Calculated properties

| Formula | Symmetry | Case | Theory | Remark | Result | observed |
|---|---|---|---|---|---|---|
| sodium cuprate(III) | Cmcm | - | r2SCAN+U | - | K$_{0}$ 56 GPa | - |
| Cs$_{2}$CuFeCl$_{6}$ | I4/mmm | - | r2SCAN+U+rVV10 | - | calculated density 3.95 g/cc; energy relative to competing phases 32 meV atom⁻¹ | - |
| SrCaMoO$_{5}$ | I4/mmm | - | r²SCAN | - | volume 14.6 Å³/atom | - |
| indium(III) antimonide | C2/m | - | r2SCAN+rVV10 | - | K$_{0}$ 40 GPa | InSb (zincblende, F-43m): bulk modulus = 47.4 GPa |
| cobalt oxyfluoride | Pmmn | - | r2SCAN+U+rVV10 | - | calculated density 5.36 g/cc | - |
| BiP$_{2}$O$_{6}$F | P2$_{1}$ | - | r2SCAN+rVV10 | - | volume 14.3 Å³/atom | - |
| Y$_{3}$Ni$_{6}$N | Cm | - | r²SCAN | the magnetic order is undecided | maximum atomic magnetic moment μ$_{max}$ 0.51 μB; magnetization 0.15 T; absolute value of the spin polarization at E$_{F}$ 36 %; energy advantage of parallel spin alignment over the best alternative arrangement 0.0 meV per magnetic atom | - |
| Na$_{2}$NiScO$_{4}$ | P-1 | - | r²SCAN | the magnetic order is undecided | maximum atomic magnetic moment μ$_{max}$ 0.87 μB; magnetization 0.00 T; energy advantage of parallel spin alignment over the best alternative arrangement -1 meV per magnetic atom | - |
| Cu$_{3}$Ge$_{2}$Sb$_{5}$ | P3 | - | r2SCAN+rVV10 | - | net magnetization 0.00 Bohr magnetons per atom | - |
| CrSnF7 | P4/mbm | - | r2SCAN+U+rVV10 | - | net magnetization 0.00 Bohr magnetons per atom | - |
| Ba$_{3}$Ni$_{2}$O$_{5}$ | P4/mmm | - | r2SCAN+U | - | calculated density 5.40 g/cc; energy relative to competing phases 272 meV atom⁻¹ | - |
| Si$_{3}$P$_{2}$H$_{6}$ | I2$_{1}$3 | - | DD-r2SCANH | - | lowest direct band-to-band transition energy minus band gap in DD-r2SCANH 0.07 eV | - |
| NiCr$_{2}$ReO$_{6}$ | R-3 | - | r2SCAN+U | - | net magnetization 0.50 Bohr magnetons per atom | - |
| ScSiBi$_{4}$ | C2/m | - | r2SCAN+rVV10 | - | calculated density 8.39 g/cc; energy relative to competing phases 62 meV atom⁻¹; crystal binding energy relative to isolated atoms 3.44 eV per atom; DOS at the Fermi level 0.29 per eV per atom | - |
| TlPb$_{2}$BiO$_{4}$ | Cmm2 | - | r2SCAN+rVV10 | - | net magnetization 0.00 Bohr magnetons per atom | - |
| Co$_{2}$FeGa | Cmcm | - | revTPSS | - | volume 11.2 Å³/atom | Co2FeGa (Fm-3m): volume = 11.80 Å³/atom (diffraction) |
| Ti$_{6}$Cr$_{6}$Ge$_{5}$Sb | P-62m | - | r²SCAN | - | K$_{0}$ 116 GPa | - |
| SbBSeS$_{3}$ | P-1 | - | r2SCAN+rVV10 | - | calculated density 3.50 g/cc; energy relative to competing phases 42 meV atom⁻¹; crystal binding energy relative to isolated atoms 3.82 eV per atom | - |
| CdI$_{2}$Cl$_{3}$ | P-1 | - | r2SCAN+rVV10 | - | volume 32.1 Å³/atom | - |
| Mn$_{2}$Rh$_{2}$H(010) | Cmce | - | r²SCAN | - | surface energy σ 1.74 J/m^2 | - |
| Mg$_{3}$V$_{7}$Si$_{5}$O$_{20}$ | C2/m | - | r2SCAN+U | - | shear modulus 114 GPa | - |
| Rb2K2ZrPo4 | Pbcn | - | r²SCAN | - | calculated density 4.57 g/cc; energy relative to competing phases 1 meV atom⁻¹; crystal binding energy relative to isolated atoms 3.00 eV per atom | - |
| Cs3BaSrAu4Bi | R3m | (10-17) surface | r2SCAN+rVV10 | - | surface energy σ 0.46 J/m^2 | - |
| GeSe | Pm | - | optB86b-vdW | - | calculated density 5.38 g/cc; energy relative to competing phases 23 meV atom⁻¹ | GeSe (Pnma): density = 5.6 g/cm³ |